NiZnTe (space group P4/nmm) by LDA => density of states within about 0.2 eV of the Fermi level 0.250 states/eV per atom
CSbTi2 (space group P63/mmc) by HSE06 (remark: without LO-TO splitting) => highest zone-center phonon 609 cm⁻¹
hafnium titanium carbide (HfTi2C2) (space group R-3m) by HSE06 (remark: doubtful: it includes the strain energy of another functional's geometry) => formation energy -0.86 eV per atom
AuCu2S4Sb (space group I-42m) by r2SCAN => lattice constant a 5.527 Å, lattice constant c 10.81 Å, density 5.771 g/cm³, mean distance to the nearest neighbour 2.338 Å, shortest distance from Au to its first shell of neighbours 2.495 Å, longest distance from Au to its first shell of neighbours 2.495 Å
full-Heusler Pd2SnY, pressure: 7.5 GPa by r2SCAN => lowest optical phonon at the zone centre (negative if imaginary) 80.00 cm⁻¹, electron-phonon coupling constant λ 1.103, electrons' mean free path at 300 K 3.015 nm; vs measured: Pd2SnY (Fm-3m) at ambient pressure: electron–phonon coupling constant 0.7 (polycrystal, by McMillan's formula, inverted McMillan formula from Tc and the Debye temperature)
magnesium fluoride (MgF2) (space group Pa-3), pressure: 4 GPa by DD-r²SCANH => calculated smallest direct gap 13.54 eV; vs measured: MgF2 (P42/mnm) at ambient pressure: band gap 12.2 eV
BaPtZn2Si (space group I4mm) by LDA => density of states within about 0.2 eV of the Fermi level 0.418 states/eV per atom
AuClI2Rb4 (space group P2/m), fixed Cs4AuI2Cl cell by HSE06 => calculated band gap 3.91 eV
Co2ZrGe2 (space group I4/mmm) by LDA => lowest optical phonon at the zone centre (negative if imaginary) 149.3 cm⁻¹
beta-BaHfO8P2 by PBEsol => elastic constant C33 84.26 GPa, elastic constant C44 44.95 GPa, Poisson's ratio (Hill average) 0.249, longitudinal speed of sound in a polycrystal 5.259 km/s, transverse speed of sound in a polycrystal 3.042 km/s, elastic Debye temperature 409.6 K
silver aluminum selenide (AgAlSe2) (space group P3m1) by r²SCAN+D3(BJ) => volume 21.0 Å³ per atom; vs measured: AgAlSe2 (I-42d): volume 23.83 Å³/atom (diffraction)
intermetallic TiNb2Ru3 (space group P4/mmm) by HSE06 => volume 15.1 Å³ per atom
Cl3Cs2IPb (space group I4mm) by LDA => calculated smallest direct gap 2.375 eV
rubidium silver sulfide (RbAgS) (space group P63/mmc) by GAM => volume 29.2 Å³ per atom
Sc3BC3 (space group P4/mmm) by r2SCAN => density of states within about 0.2 eV of the Fermi level 0.262 states/eV per atom
NbNi6Ga (space group P4/mmm) by PBEsol (remark: without LO-TO splitting) => highest zone-center phonon 281 cm⁻¹
IO6RhSr (space group P312) by PBEsol => formation energy -1.29 eV per atom
intermetallic VRhZn (space group P4/nmm), -2% (001) biaxial strain by HSE06 (remark: doubtful: the average over energy may be far from the value at the Fermi level itself, and can even change the other way) => density of states within about 0.2 eV of the Fermi level 0.309 states/eV per atom
Fe2As2O7 (space group C2/m) by vdW-DF-cx => magnetic moment 0.74 μB per atom
intermetallic Sc3ZrCu2 (space group P4/mmm), +2.4% (001) biaxial strain by r²SCAN+D3(BJ)+SOC => volume 19.3 Å³ per atom
intermetallic ScTi2Al4 (space group I4/mmm) by HSE06 (remark: without LO-TO splitting) => highest zone-center phonon 397 cm⁻¹
ordered Ge0.625Si0.375 (space group R3m), uniaxial strain ε = -1.2% along [11-20] by r2SCAN => lowest optical phonon at the zone centre (negative if imaginary) 62.24 cm⁻¹
intermetallic BaLaNi2Bi2 (space group P-3m1) by HSE06 => density of states within about 0.2 eV of the Fermi level 0.305 states/eV per atom
HfPtS3Se (space group Cm) by RPA@r²SCAN => formation energy -1.02 eV per atom
SnZnSeTe (space group P63mc) by r²SCAN+rVV10 => lowest optical phonon at the zone centre (negative if imaginary) 15.43 cm⁻¹
NaLiRaSnSe4 (space group I-4) by r²SCAN+D3(BJ) => static dielectric constant 9.4
intermetallic Mg6CuGa2 (space group P-62m) by PBEsol (remark: without LO-TO splitting) => highest zone-center phonon 260 cm⁻¹
ordered CdSe0.125Te0.875 (space group P-4m2) by r2SCAN => hole mass (harmonic mean over directions) 0.210 m_e
calcium bismuth oxide (CaBi2O6) (space group P-31m), -0.5% (0001) biaxial strain by r2SCAN => lowest optical phonon at the zone centre (negative if imaginary) 73.94 cm⁻¹
ordered Cd0.2Hg0.4Zn0.4S (space group I-4m2) by DSH => calculated band gap 1.91 eV
LaCuAs (space group P63/mmc) by PBEsol => elastic constant C33 136.5 GPa, elastic constant C44 62.02 GPa, Poisson's ratio (Hill average) 0.243, longitudinal speed of sound in a polycrystal 4.882 km/s, transverse speed of sound in a polycrystal 2.843 km/s, elastic Debye temperature 341.9 K
strontium copper telluride (SrCu2Te2) (space group I4/mmm) by optPBE-vdW => lowest optical phonon at the zone centre (negative if imaginary) 38.17 cm⁻¹